Simulation summary

Formula	Space group	System	Functional	Remark	Result	experiment
ordered Si<sub>0.5</sub>Ge<sub>0.5</sub>	Iba2	-	revTPSS	doubtful: it includes the strain energy of another functional's geometry	alloy formation energy referenced to the Ia-3 phases of silicon and germanium 28.99 meV per atom	-
ordered Hf<sub>0.5</sub>Zr<sub>0.5</sub>N	P-6m2	V<sub>Zr</sub><sup>0</sup>, 36-atom supercell, elemental reference states	LDA	doubtful: it includes the strain energy of another functional's geometry	formation energy E<sub>f</sub> 4.9 eV	-
In<sub>4</sub>Te<sub>2</sub>SeS	Cm	-	PET-MAD-S 1.6+D3(BJ) (machine-learned potential)	-	formation energy per atom -0.6 eV atom⁻¹	-
La-Co-Al compound LaCoAl<sub>4</sub>	Pmma	-	PBEsol	-	mean atomic volume 18 A^3/atom	volume 18.40 Å³/atom (diffraction)
(11-20) Si<sub>3</sub>Ge<sub>2</sub>Sn surface	P3m1	hydrogen-terminated film, 4.0 Å thick	PBEsol	-	surface energy γ relative to the bulk crystal and gas-phase H<sub>2</sub> 0.224 J m⁻²	-
Al5GaP3As3	Cm	-	PBEsol	doubtful	electron effective mass 0.32 m_0	-
thorium palladium hydride ThPd<sub>2</sub>H<sub>2</sub>	P6/mmm	(11-20)-oriented surface, film 4.6 angstroms in thickness	r²SCAN	-	specific surface energy 1.0 J m⁻²	-
ordered AlP<sub>0.5</sub>Sb<sub>0.5</sub>	P3m1	-	PBEsol	-	a 4.095 Å; length of lattice vector c 6.773 Å; mass density 3.490 g/cc; average nearest-neighbor distance 2.452 Å; P–neighbour distance averaged over the 4 closest atoms 2.438 Å	-
(1 1 0) ordered Si<sub>0.5</sub>Ge<sub>0.5</sub>O<sub>2</sub> surface	I4<sub>1</sub>md	film 8.6 angstroms in thickness	r²SCAN	-	average nearest-neighbor distance 1.762 Å; slab thickness between the outermost nuclei 8.338 Å; smallest interatomic separation 1.694 Å	-
SrF2	Pnma	(010) surface, 5.7 Å film	HSE06@PBE	-	theoretical E<sub>g</sub>^dir 8.126 eV	-
In4Al2N4AsP	Cm	-	SevenNet-0+D3(BJ) (machine-learned potential)	-	formation energy per atom -0.2 eV atom⁻¹	-
magnesium cadmium indium oxide MgCdIn<sub>4</sub>O<sub>8</sub>	F-43m	-	PBE	-	alloy formation enthalpy from the Fd-3m parent compounds CdIn<sub>2</sub>O<sub>4</sub> and MgIn<sub>2</sub>O<sub>4</sub> 7.926 meV per atom	-
Cs2PdCl4	P4/mmm	In substituting for Pd, 1 in 4	PBEsol	-	energy of substitution -0.2 eV	-
(0 1 0) Pb<sub>4</sub>SnS<sub>3</sub>Te<sub>2</sub> surface	I4mm	film 6.2 angstroms in thickness	optB88-vdW	-	CBM depth below vacuum 3.3 eV	-
Mn-Pt compound MnPt<sub>3</sub>	-	(111)-oriented slab, thickness ~9 Å, Nb replacing the outermost Mn atoms	PBE	doubtful	electronic density of states near the Fermi level (within about 0.2 eV) 0.800 states/eV per atom	-
ordered Rb<sub>0.5</sub>K<sub>0.5</sub>Ba<sub>3</sub>	P-6m2	-	r²SCAN	-	electronic density of states near the Fermi level (within about 0.4 eV) 1.533 states/eV per atom	-